First-principles data

S (P3221), -0.75% uniaxial strain along [0001]
functional: LDA
remark: doubtful: it relaxed to a cell whose proportions differ from the given one's by over 8%
calculated band gap: 1.6 eV
expt.: unstrained S (native sulfur, Fddd): band gap 2.6 eV (approximate)

BaHfAs2O8 (C2/m)
functional: HSE06
calculated band gap: 6.1 eV

La4BiAsSb2 (P2/m)
functional: r2SCAN+D3(BJ)-ATM+SOC
calculated band gap: 0.0 eV

TiZn5 (P2/m)
functional: PBEsol+DMFT
calculated band gap: 0.0 eV

Au3PtGa4 (P4/mmm)
functional: optB88-vdW
calculated band gap: 0.0 eV

Ba2YLuO5 (P1)
functional: HSE06
calculated band gap: 4.0 eV

Ga2Al2N3Sb (C2)
functional: HSE06
remark: doubtful
calculated band gap: 0.2 eV

half-Heusler LuNiSb (F-43m), P = 4 GPa
functional: HSE06
calculated band gap: 0.4 eV

GaBP2 (R3m)
functional: GW (G0W0 from r2SCAN)
calculated band gap: 1.3 eV

InGeSbS (P3m1), at the lattice parameters of InGeAsS
functional: HSE06+D3(BJ)
calculated band gap: 0.5 eV

Na6S2Se (I4/mmm)
functional: HSE06
calculated band gap: 3.2 eV

Cs2SeF2Br3Cl (Fmm2)
functional: rMS-RPBEl
calculated band gap: 2.6 eV

pyrite-type ZnO2, +1% (110) biaxial strain, out-of-plane dimension fixed
functional: DD-r2SCANH
remark: doubtful: the k-points may have missed a band edge, or a crossing of bands
calculated band gap: 5.7 eV
expt.: ZnO2 (Pa-3): band gap 4.6 eV (nanostructure, optical absorption)

Zn2PtO4 (Cmmm)
functional: rMS-RPBEl
calculated band gap: 1.3 eV

ordered Ge0.5SiSn0.5PbC2 (P1), uniaxial [001] strain of -1%
functional: r²SCAN
calculated band gap: 0.8 eV

NaTl3Br4 (Cmmm)
functional: DSH
calculated band gap: 3.5 eV

luzonite-type In0.25Ga0.75P
functional: LDA
calculated band gap: 1.0 eV

CaBe2PAs (I4mm)
functional: PBEsol
calculated band gap: 0.5 eV

ordered Ga0.25Al0.25In0.5N (Pc)
functional: optB86b-vdW
calculated band gap: 1.2 eV

Sr3Ga2S6 (I4/mmm)
functional: PBEsol
calculated band gap: 0.0 eV

WO3 (P-421m), -0.75% biaxial strain in the (001) plane
functional: B3LYP
calculated band gap: 2.7 eV
expt.: WO3 (P21/c): band gap 2.7 eV (n-type)

V3Pd6Zn2Cd (Cmmm)
functional: HSEsol
calculated band gap: 0.0 eV

AgBSe2 (I-42d)
functional: r2SCANh
calculated band gap: 2.7 eV

Ca6Mg3AgAu2 (Cmmm)
functional: HSE06
calculated band gap: 0.0 eV

NSe2O (P-1), P = 0.5 GPa
functional: HSE06+D3(BJ)
calculated band gap: 1.6 eV

TiGe (P-6m2), at the lattice parameters of SnGe
functional: r²SCAN
calculated band gap: 0.0 eV

ordered Rb0.5K0.5CaAs (P4mm)
functional: DD-RSH-CAM
calculated band gap: 2.2 eV

CdCN2 (R-3m), +4.5% [0001]/[11-20] shear strain
functional: r2SCAN+rVV10
calculated band gap: 2.7 eV

InScB2N4 (I-42m)
functional: LDA
calculated band gap: 2.1 eV

In3SbSe2 (I4/mmm), uniaxial [110] strain of +1.6%
functional: HSE06
calculated band gap: 0.0 eV

ordered Cd0.2Zn0.8S0.8Se0.2 (R3m)
functional: HSE06
calculated band gap: 1.8 eV

MnCo2Ga3 (P4/mmm), ε_biax = -3.6% in the (110) plane
functional: r2SCAN+rVV10
calculated band gap: 0.0 eV